B1 sodium fluoride by r²SCAN-L (remark: without LO-TO splitting) -> highest optical phonon frequency at Γ 262 cm^-1 [experiment: highest zone-centre phonon 250.5 cm⁻¹]
cubic Laves phase Al2Gd by HSE06+D3 -> E_f -0.61 eV/atom
Ag2Cs2S4Ti (P4_2/mcm), after r2SCAN+rVV10 structural relaxation by B3LYP -> theoretical band gap Eg 2.80 eV [experiment: band gap 2.44 eV (optical absorption)]
1T-zirconium diselenide (P-3m1) by vdW-DF3-opt2 -> unit cell dimension a 3.757 Å, cell parameter along the c axis 6.107 Å [experiment: a = 3.79, c = 6.18 Å (CdI2 type)]
lanthanum copper oxytelluride (P4/nmm) by rev-vdW-DF2 -> E_f -1.97 eV/atom
antifluorite potassium sulfide by SCAN -> E_f -1.28 eV/atom [experiment: formation enthalpy -376 kJ/mol, or -1.3 eV/atom (298 K)]
beta′-AgMg by PBE0 -> cell volume per atom 18.4 Å^3/atom [experiment: volume 17.64 Å³/atom (diffraction)]
boron subphosphide (R-3m) by revTPSS -> longitudinal sound speed cl 13.3 km s⁻¹, speed of sound (shear) 8.57 km s⁻¹, Debye temperature TD 1363 K [experiment: Debye temperature 1160 K (boron carbide type, from elastic constants, sound velocities)]
Ca2H2Mg5O24Si8 (C2/m) by RPBE -> unit cell dimension a 10.158 Å, unit cell dimension b 18.450 Å, cell parameter along the c axis 5.400 Å, lattice parameter β 103.77 °
Heusler GaHfNi2 by DFT-PBEsol -> E_f -0.58 eV/atom
chalcopyrite copper indium telluride by r²SCAN+rVV10 -> E_f -0.33 eV/atom [experiment: formation enthalpy -107.1 kJ/mol]
A15 trivanadium silicide (Pm-3n) by AM05 -> G (polycrystalline average) 53.0 GPa, Young's modulus (isotropic average) 147 GPa, isotropic Poisson's ratio 0.385, C11 252 GPa, C12 193 GPa, C13 193 GPa [experiment: Young's modulus 213 GPa (ultrasonic), Poisson's ratio 0.298, C11 233.6 GPa (single crystal, 77 K, ultrasonic), C12 151 GPa (A15, single crystal, 77 K)]
Ni2MnGa (Fm-3m) by r²SCAN+D4 -> unit cell dimension a 5.748 Å [experiment: a = 5.823 Å (cubic austenite)]
α-strontium by vdW-DF-cx -> cell volume per atom 52.2 Å^3/atom [experiment: volume 56.32 Å³/atom (diffraction)]
ISSc (Pmmn), after r2SCAN+rVV10 structural relaxation by QSGW with the vertex -> theoretical band gap Eg 3.24 eV
sodium (Im-3m) by PBE+D3 -> G (polycrystalline average) 3.31 GPa, Young's modulus (isotropic average) 8.85 GPa, isotropic Poisson's ratio 0.336, C11 10.2 GPa, C12 8.3 GPa, C13 8.3 GPa [experiment: shear modulus 2.53 GPa (bcc, 298 K), Young's modulus 3.9 GPa (polycrystal, 295 K, nanoindentation), Poisson's ratio 0.315 (bcc, 90 K), C11 7 GPa (single crystal, 300 K), C12 6.3 GPa (cubic, single crystal, 298 K, adiabatic)]
Bi2Cl3Cs3I6 (P-3m1) by DFT-HSE06 -> unit cell dimension a 8.408 Å, cell parameter along the c axis 10.121 Å [experiment: a = 8.244, c = 10.034 Å (trigonal layered <111> halide perovskite, 300 K, synchrotron powder XRD refinement)]
Mo4O15Y2 (P2_1/c) by r²SCANh -> theoretical min. direct gap 4.72 eV
tetragonal Na3SbS4 (P-421c) by HSEsol (remark: the highest of several in any direction) -> νLO(Γ) 415 cm^-1
PrPt (Pnma) by r²SCAN, corrected for spin-orbit coupling -> E_f -1.19 eV/atom [experiment: PrPt (Cmcm): formation enthalpy -206.9 kJ/mol (298 K, high temperature calorimetry)]
PrScO3 (Pnma) by r²SCANh (remark: 4f levels left out) -> theoretical min. direct gap 5.83 eV [experiment: band gap 4.74 eV]
rhombohedral indium monoselenide by MACE-MPA-0 (a learned potential that was trained on PBE), at its own relaxed structure and not DFT's -> E_f -0.54 eV/atom [experiment: formation enthalpy -118 kJ/mol (at 298 K)]
Pd2HfGa (Fm-3m) by PET-OMat (a learned potential that was trained on PBE), at its own relaxed structure and not DFT's -> cell volume per atom 16.6 Å^3/atom
SmBiW2O9 (Pnma) by DFT-r2SCAN -> cell volume per atom 14.2 Å^3/atom [experiment: volume 14.09 Å³/atom (293 K, diffraction)]
GaZr2 (I4/mcm) by DFT-PBEsol -> E_f -0.51 eV/atom [experiment: formation enthalpy -0.553 eV per atom (give or take 0.022, by direct synthesis calorimetry)]
AgAsSe2 (R-3m), on the r2SCAN structure by mBJ -> theoretical min. direct gap 1.14 eV [experiment: AgAsSe2 (rocksalt (B1), Fm-3m): band gap 0.9 eV]
Co3O4 (Fd-3m) by MS2 -> E_f -1.47 eV/atom [experiment: formation enthalpy -891 kJ/mol (298 K)]
cubic Laves phase cerium dialuminide by PBE+D3 -> C33 170 GPa, C44 43.3 GPa, C66 43.3 GPa
γ′-trinickel aluminide by revPBE -> longitudinal sound speed cl 6.25 km s⁻¹, speed of sound (shear) 3.40 km s⁻¹, Debye temperature TD 491 K [experiment: Debye temperature 462 K (from elastic constants, from measured elastic constants)]
CsLu7S11 (Cmce), after r2SCAN+rVV10 structural relaxation by r²SCANh -> theoretical min. direct gap 2.89 eV
strontium zirconate (Pnma), at the r2SCAN geometry by DFT-HSE06 -> theoretical band gap Eg 5.30 eV
rutile nickel fluoride (P4_2/mnm) by MS2 (remark: in its own antiferromagnetic order) -> magnetization M 0.00 μ_B/atom